According to CHGNet 0.3.0 (machine-learned potential), ordered Sn₀.₅Ge₀.₅O₂ (space group Cmmm, orthorhombic) (biaxially strained by +2% in the (001) plane) has a lowest optical phonon at the zone centre (negative if imaginary) of 110.1 cm⁻¹. At the PBEsol+D3(BJ) level, Cu₆GaPb (space group Pmm2, orthorhombic) (remark: doubtful: it includes the strain energy of another functional's geometry) shows a formation energy of 0.0 eV/atom. At the PBEsol level, NaIO2F2 (space group Cmcm) shows a lattice constant a of 7.105 Å, a lattice constant b of 7.395 Å, a lattice constant c of 7.183 Å, a density of 3.870 g/cm³ and a mean distance to the nearest neighbour of 1.976 Å. In experiments on NaIO2F2 (Cmcm), a = 6.929, b = 7.274, c = 7.35 Å (293 K, diffraction, on the paper's own axes). At the WC level, LaTaO₄ (space group P2/c, monoclinic) shows a hole mass (harmonic mean over directions) of 1.862 m_e. At the PBE level, VHI (space group P6₃/mmc, hexagonal) (at 4 GPa) shows a lattice constant a of 4.654 Å, a lattice constant c of 6.932 Å, a density of 4.569 g/cm³, a mean distance to the nearest neighbour of 2.051 Å, a shortest distance from V to its first shell of neighbours of 1.733 Å and a longest distance from V to its first shell of neighbours of 1.733 Å. According to SCAN, Ru2PtNi (space group P3m1) (-1.5% biaxial strain in the (0001) plane) has a mean Fermi velocity of 3.483 10⁵ m/s, an energy relative to the unstrained cell of 10.48 meV/atom and a mean in-plane stress, positive in tension of -8.912 GPa. At the r2SCAN+D3(BJ)-ATM level, ordered ZnSe₀.₅S₀.₅ (space group P3m1, trigonal) (+1% axial strain in the [112̄0] direction) shows a volume of 21 Å³/atom. According to vdW-DF, ZrSn₄S₁₀ (space group P3̄m1, trigonal) has a mean electron effective mass of 0.70 m_e. At the MACE-MPA-0+D3(BJ) (machine-learned potential) level, chalcopyrite AgInTe₂ (remark: without LO-TO splitting) shows a highest zone-center phonon frequency of 166 cm-1. When it is measured, the highest zone-centre phonon is 168 cm⁻¹ (far-infrared reflectivity). At the PBEsol level, InCu7O4 (space group P2/m) (at 2 GPa) shows a volume of 13 Å³/atom. According to PBEsol, a sheet of CdI2 has a calculated band gap of 2.4 eV. According to r2SCAN+D3(BJ), Sn5MgO6 (space group P4mm) (at 2 GPa) has a change in volume of -5.785 %. At the HSE06@PBE level, anatase-type ZrO₂ shows a calculated band gap of 5.9 eV. When ZrO2 (phase not stated) is measured, the band gap is 5.8 eV (indirect). At the GLLB-SC level, ZnInAlO₄ (space group Imma, orthorhombic) (-4.5% axial strain in the [010] direction) shows a calculated band gap of 4.4 eV. At the PBE level, K₂Na₃Ag₃Se₄ (space group Cm, monoclinic) shows a lattice constant a of 17.62 Å, a lattice constant b of 4.638 Å, a lattice constant c of 9.803 Å, a density of 3.760 g/cm³, a mean distance to the nearest neighbour of 2.773 Å and a β of the conventional cell of 119.9 °. According to PBE0@PBE, Zn₂HfSiO₆ (space group R3, rhombohedral) has a calculated band gap of 6.2 eV. At the r2SCAN+rVV10 level, Ni₃Au₃Sn₂ (space group R3̄m, rhombohedral) (biaxially strained by +2% in the (101̄0) plane) shows a calculated band gap of 0.0 eV. At the MACE-MPA-0 (machine-learned potential) level, zinc blende GaN (biaxially strained by +0.75% in the (001) plane) shows a volume of 12 Å³/atom. In the lab, unstrained GaN (P63mc) shows a volume of 11.52 Å³/atom (diffraction). At the PBEsol level, GaAl₂ (space group I4/mmm, tetragonal) (-0.8% axial strain in the [100] direction) (remark: doubtful: the k-mesh, or the interpolation on it, may be too coarse) shows a volume of 17 Å³/atom. According to PBEsol, GaAl₂P₃ (space group P3m1, trigonal) has a volume of 20 Å³/atom. According to r2SCAN, PbZrO3 (space group Amm2) (-2% uniaxial strain along [010]) has a lattice constant a of 4.160 Å, a lattice constant b of 5.778 Å, a lattice constant c of 6.071 Å, a density of 7.885 g/cm³, a mean distance to the nearest neighbour of 2.100 Å and a shortest distance from Pb to its first shell of neighbours of 2.365 Å. Measurements on PbZrO3 (Amm2) find a = 4.134, b = 5.89, c = 5.897 Å (diffraction, on the paper's own axes). Measurements on unstrained PbZrO3 (Pbam) find a density of 8.3 g/cm³. According to PBEsol, NbMnN (space group I4₁md, tetragonal) (biaxially strained by -1% in the (001) plane) has a net magnetic moment of 0.0 μB/atom. At the PBE+U level, NaLiMn₂O₃ (space group P2₁2₁2₁, orthorhombic) shows a largest spin moment on one atom of 4.500 μB. At the PBEsol level, HfVSe₄ (space group Cmmm, orthorhombic) (+1% axial strain in the [100] direction) shows a volume of 23 Å³/atom. At the PBE level, InBi (space group P4/nmm, tetragonal) (+2.4% axial strain in the [001] direction) (remark: without LO-TO splitting) shows a highest zone-center phonon frequency of 117 cm-1. According to PBEsol, Ti₄Al₂CN (space group P3̄m1, trigonal) (at 5 GPa) has a change in volume of -2.996 %. At the MACE-MPA-0 (machine-learned potential) level, Ga₂PN (space group Ima2, orthorhombic) (C2-ordered) shows a formation energy of -0.2 eV/atom. According to r2SCAN+rVV10, CoNi₂Al₃ (space group P4/mmm, tetragonal) (strained +2.25% in shear between [100] and [001]) has a density of states within about 0.2 eV of the Fermi level of 0.440 states/eV per atom. According to rev-vdW-DF2, SnCuO2 (space group P4mm) (remark: doubtful) has a density of states at the Fermi level of 0.424 states/eV per atom and a mean Fermi velocity of 3.379 10⁵ m/s. According to PBE, a sheet of GeSnSe4 (on the lattice of ZrSnSe4) has a calculated smallest direct gap of 0.555 eV. At the PET-MAD-S 1.6 (machine-learned potential) level, CaLa₂Se₄ (space group I4̄2d, tetragonal) (remark: without LO-TO splitting) shows a highest zone-center phonon frequency of 187 cm-1. According to PBEsol, Fe₃NiO₄ (space group Pmmm, orthorhombic) (+2% biaxial (001) strain at constant perpendicular cell length) has a calculated band gap of 0.0 eV.